DFT results

At the SevenNet-0 (machine-learned potential) level, CuGaTi2O6 (R3) shows a formation energy of -2.3 eV/atom.
According to DFT (PBEsol), ZrAu2 (I4/mmm) has a formation energy of -0.6 eV/atom.
At the DFT (r2SCAN) level, K3AgCr2O8 (P-3m1) (remark: doubtful: it includes the strain energy of another functional's geometry) shows a formation energy of -1.9 eV/atom.
According to DFT (PBE), ordered VW0.5Mo0.5Te4 (P3m1) (remark: doubtful: it includes the strain energy of another functional's geometry) has a formation energy of -0.2 eV/atom.
According to DFT (PBE), ordered Si0.5Sn0.5 (R-3m) has a formation energy of 0.2 eV/atom.
According to DFT (PBE), HfSiO4 (P-421m) has a formation energy of -2.9 eV/atom. Experimentally, HfSiO4 (I41/amd) has a formation enthalpy of -2050 kJ/mol (powder, 298 K, drop solution calorimetry).
According to DFT (PBEsol), FeNiF4 (Cmmm) has a formation energy of -2.0 eV/atom.
At the DFT (PBE) level, ScGa2AlSe6 (R3) shows a formation energy of -0.8 eV/atom.
At the SCAN level, GeSiN2O (Cm) (remark: doubtful: it includes the strain energy of another functional's geometry) shows a formation energy of -1.3 eV/atom.
According to DFT (LDA), ordered Mg0.5Cd0.5Al2O4 (F-43m) (remark: doubtful: it includes the strain energy of another functional's geometry) has a formation energy of -3.0 eV/atom.
At the DFT (PBE) level, HfMoCN (P3m1) (remark: doubtful: it includes the strain energy of another functional's geometry) shows a formation energy of -0.7 eV/atom.
At the DFT (PBE) level, Ti3PtSi4 (Pm) shows a formation energy of -0.6 eV/atom.
At the DFT (PBE) level, AlV3O6 (R3) shows a formation energy of -2.4 eV/atom.
According to DFT (PBEsol), Ta5NbC3 (Cm) has a formation energy of -0.6 eV/atom.
At the PET-OMat-S (machine-learned potential) level, ordered Cd0.2Hg0.2Zn0.6Te (Cm) shows a formation energy of -0.4 eV/atom.
According to PBE+U, Gd2Cu6As5 (I4/mmm) has a formation energy of -0.4 eV/atom.